At the r2SCAN+rVV10 level, TlGaTe₂ in I4/mcm, no. 140 shows a cell volume per atom of 30.6 Å³ per atom. Measurements on it find a volume of 30.48 Å³/atom (diffraction). According to r2SCAN meta-GGA, a (100)-oriented surface of MgCu2-type SrAl₂ in Fd-3m, no. 227 has an E_surf of 0.84 J/m^2.